Calculated properties

At the rVV10 level, ordered MnAl0.5In0.5 (P4/mmm, no. 123) shows a volume of 15.3 Å³/atom.
According to SevenNet-l3i5 (machine-learned potential), Cd2OTe (I-42d, no. 122) has a volume of 24.7 Å³/atom.
Experimentally, AgInSe2 (I-42d) has a volume of 27.00 Å³/atom (diffraction). According to r2SCAN meta-GGA, silver indium selenide (AgInSe2) (R3m, no. 160) has a volume of 28.3 Å³/atom.
According to r2SCAN meta-GGA, MnFeCoGa (I-4m2, no. 119) (3/3 SL) has a volume of 12.4 Å³/atom.
In the lab, MnSe (P63mc) shows a volume of 24.70 Å³/atom (diffraction). According to MACE-MPA-0 (machine-learned potential), manganese selenide (MnSe) (P63/mmc, no. 194) (remark: not the ground state) has a volume of 20.1 Å³/atom.
At the HSE06+D3 level, SbGaSe2Te (R3m, no. 160) shows a volume of 28.3 Å³/atom.
According to DFT (PBEsol), YbNiPtAs2 (Cmme, no. 67) (1/1 SL) has a volume of 17.2 Å³/atom.
According to DFT (PBEsol), FrKAg2Te2 (P-3m1, no. 164) has a volume of 33.9 Å³/atom.
At the HSE06 hybrid DFT level, NiRuAl3 (Cmme, no. 67) (2/2 SL) shows a volume of 13.0 Å³/atom.
At the r2SCAN meta-GGA level, LuIrAl2 (Cmcm, no. 63) shows a volume of 18.2 Å³/atom.
At the SevenNet-l3i5+D3(BJ) (machine-learned potential) level, CdSiAsP (P-4) (2 + 2 superlattice) shows a volume of 22.3 Å³/atom.
At the PET-OMAD-S (machine-learned potential) level, InB2 (P6/mmm, no. 191) (remark: doubtful: it relaxed to a cell whose proportions differ from the given one's by over 8%) shows a volume of 12.2 Å³/atom.
At the r2SCAN meta-GGA level, La2CoPdGe4Si2 (P4mm, no. 99) (2/2 SL) shows a volume of 18.8 Å³/atom.
At the DFT-LDA level, CrHfN2 (I41/amd, no. 141) shows a volume of 9.9 Å³/atom.
At the HSE06 hybrid DFT level, Ca2MoWO8 (I-4, no. 82) (1/1 SL) shows a volume of 13.2 Å³/atom.
At the DFT (PBEsol) level, LaRh2Si2N (I4/mmm, no. 139) shows a volume of 15.6 Å³/atom.
At the PET-OMAD-S (machine-learned potential) level, CuIrAl4 (P4/mmm) (1 + 1 superlattice) shows a volume of 16.3 Å³/atom.
According to DFT (PBEsol), MnFe3Co3Pt (Pm, no. 6) (2/2 SL) has a volume of 11.7 Å³/atom.
According to DFT (PBEsol), AuCuAgS2 (P4/mmm, no. 123) (1/1 SL) has a volume of 18.1 Å³/atom.
According to r²SCAN+rVV10, SnCdTe2 (P63mc, no. 186) has a volume of 36.5 Å³/atom.
Experimentally, TaC (Fm-3m) has a volume of 11.04 Å³/atom (diffraction). According to rev-vdW-DF2, cubic tantalum carbide has a volume of 11.0 Å³/atom.
According to DFT (PBEsol), Mg4Ag6InHg (P21/m) (2 + 2 superlattice) has a volume of 18.0 Å³/atom.
According to SevenNet-l3i5 (machine-learned potential), Co10CuPd (P-6m2, no. 187) (1/1 SL) has a volume of 11.5 Å³/atom.
At the OFR2 level, CoNiIr4Si4 (P-3m1, no. 164) (1/1 SL) shows a volume of 13.3 Å³/atom.
At the PET-MAD-S 1.6 (machine-learned potential) level, Cu4TiGeSe6 (Cm, no. 8) shows a volume of 21.6 Å³/atom.
At the DFT (PBEsol) level, Hg4SrBiAs (R3m, no. 160) (1/1 SL) shows a volume of 26.7 Å³/atom.
At the DFT (PBEsol) level, Ba2LiCuAs2 (C2/m, no. 12) (1/1 SL) shows a volume of 29.6 Å³/atom.
According to HSE06 hybrid DFT, aluminum monotelluride (AlTe) (P63/mmc, no. 194) has a volume of 24.7 Å³/atom.
At the HSE12s level, ordered Ba0.5Sr0.5Pb2 (P2/m, no. 10) (1/1 SL) shows a volume of 36.5 Å³/atom.
According to SevenNet-l3i5 (machine-learned potential), NaSmTe2 (R-3m, no. 166) has a volume of 33.1 Å³/atom.
At the r2SCAN meta-GGA level, Ti2HfTaC2N2 (Cm) (1 + 1 superlattice) shows a volume of 10.7 Å³/atom.
At the DFT (PBEsol) level, HfNbCr4 (F-43m, no. 216) shows a volume of 13.9 Å³/atom.